DFT results

Pb5(PO4)3I (P63/m)
functional: r2SCAN
distance to the next valence band: 0.79 eV

Sc4GeAs2P (P2/m)
functional: r2SCAN
reflectance (450 nm): 39 %
reflectance (550 nm): 37 %
reflectance (633 nm): 36 %
reflectance (650 nm): 36 %

orthorhombic Ti₈MnSn₂ (Immm)
functional: r2SCAN
states at Fermi level with spin-orbit coupling: 0.59 per eV per atom

rhombohedral InS (R3m)
functional: r²SCAN+rVV10
volume: 26.3 Å³ per atom
observed: InS (Pnnm): volume = 23.29 Å³/atom (diffraction)